PBEsol gives the Ni-Co-Ru compound NiCo3Ru (Cmcm) a volumetric mass density of 10.24 g cm⁻³, a mean nearest-neighbor separation of 2.464 Å, an a of 3.510 Å, a lattice constant b of 17.62 Å, a unit-cell parameter c of 3.530 Å and a Ru–neighbour distance averaged over the 12 closest atoms of 2.511 Å.

PBEsol gives LiSeAsS (Cm) an a of 5.351 Å, a lattice constant b of 5.297 Å, a unit-cell parameter c of 5.548 Å, a volumetric mass density of 4.078 g cm⁻³, a mean nearest-neighbor separation of 2.389 Å and a cell angle beta (conventional cell) of 92.66 °.

BEEF-vdW predicts that an aluminum-on-silicon substitution in diiron silicide (P-3m1) (site fraction 1/12) has a D(E) averaged from about 0.4 eV below to about 0.4 eV above EF of 0.649 states/eV per atom, a spin polarisation of the electronic states near the Fermi level of 29.06 %, a net spin magnetization integrated over the cell of 23.2 μ_B and a largest atomic spin magnetic moment of 2.521 μ_B.

ωB97X gives strontium calcium silicide (Sr5Ca3Si4) (Pm) a computed maximum bandgap in the neighbourhood of the Fermi energy of 4.507 eV and a computed HOMO-LUMO energy gap ΔEHL of 4.507 eV.

HISS gives a neutral Ti-on-Ga antisite (site 1 of 2) in TiGa6 (P63/mmc) (28-atom cell) (remark: doubtful: the average over energy may be far from the value at the Fermi level itself, and can even change the other way) a D(E) averaged from about 0.4 eV below to about 0.4 eV above EF of 0.280 states/eV per atom.

HSE06 predicts that platinum zinc germanide (Pt2ZnGe2) (P-3m1) has a D(E) averaged from about 0.2 eV below to about 0.2 eV above EF of 0.297 states/eV per atom.

v2-sregTM predicts that magnesium iron rhodium germanide (Mg2FeRh4Ge) (P4/mmm) has a D(E) averaged from about 0.4 eV below to about 0.4 eV above EF of 0.300 states/eV per atom, a spin polarisation of the electronic states near the Fermi level of -1.75 % and a largest atomic spin magnetic moment of 3.296 μ_B.

r2SCAN predicts that the (110) surface of SrAg3Ga2 (C2/m) (8.2 Å film) has a specific surface energy of 0.9 J m-2.

HLE16 gives sodium neptunium oxide (Na3NpO4) (Fmmm) a computed maximum bandgap in the neighbourhood of the Fermi energy of 0.658 eV and a computed HOMO-LUMO energy gap ΔEHL of 0.000 eV.

r2SCAN gives the (010) surface of magnesium cadmium oxide (Mg2CdO3) (Cc) (thickness t = 15.1 Å) a specific surface energy of 1.3 J m-2.

HSE06 gives a hafnium-on-uranium substitution in uranium rhenium boride (UReB3) (P6_3/mmc) (site fraction 1/6) a substitution energy of 0.1 eV.

PBEsol gives Zn substituting for Si (site 1 of 2) in α-Si3N4 (P31c) (1 in 12) a substitution energy of 6.4 eV.

r2SCAN predicts that a neutral indium-on-sulfur antisite defect in scandium indium sulfide (Sc3InS) (Pm-3m) (40-atom supercell) has a mean outward NN displacement Δr around the defect of 0.111 Å and a maximum host-atom displacement of 0.111 Å.

In the lab, undoped LaScO3 (Pnma) shows a band gap of 6.0 eV (onset of optical conductivity). r2SCAN gives a sulfur-on-oxygen substitution (4-fold site) in orthorhombic lanthanum scandium oxide (site fraction 1/24) a computed maximum bandgap in the neighbourhood of the Fermi energy of 4.158 eV and a computed HOMO-LUMO energy gap ΔEHL of 4.158 eV.

HSE06 gives the Hf-Li-Au-Hg compound HfLi2Au2Hg (Cm) a heat of formation of -0.3 eV atom⁻¹.

HISS gives an antimony-on-germanium substitution in Hf4GeC2Bi (P-6m2) (site fraction 1/4) a D(E) averaged from about 0.4 eV below to about 0.4 eV above EF of 0.339 states/eV per atom.